δ-TiH₂, at 6 GPa
functional: DFT-PBE
volume: 6.9 Å³/atom
expt.: TiH2 (Fm-3m) at ambient pressure: volume 7.42 Å³/atom (diffraction)

rock-salt LiCl (Fm3̄m)
functional: DFT-PBE
volume: 17.1 Å³/atom
expt.: volume 17.00 Å³/atom (diffraction)

3C-SiC
functional: DFT-PBE
volume: 10.5 Å³/atom
expt.: volume 10.35 Å³/atom (diffraction)

wurtzite GaN (P63mc), at 3 GPa
functional: DFT (r2SCAN)
volume: 11.3 Å³/atom
expt.: GaN (P63mc) at ambient pressure: volume 11.52 Å³/atom (diffraction)

B2 CoAl (Pm-3m), -1.5% biaxial strain in the (001) plane
functional: EAM (force field)
volume: 13.4 Å³/atom

Ti₂InB (P6₃/mmc)
functional: DFT-PBEsol
volume: 15.8 Å³/atom

zinc-blende ZnTe
functional: DFT-PBEsol
volume: 28.0 Å³/atom
expt.: volume 28.22 Å³/atom (diffraction)

antifluorite Rb₂S (Fm3̄m), -0.8% biaxial strain in the (001) plane
functional: MS2
volume: 38.4 Å³/atom
expt.: unstrained Rb2S (Fm-3m): volume 37.31 Å³/atom (diffraction)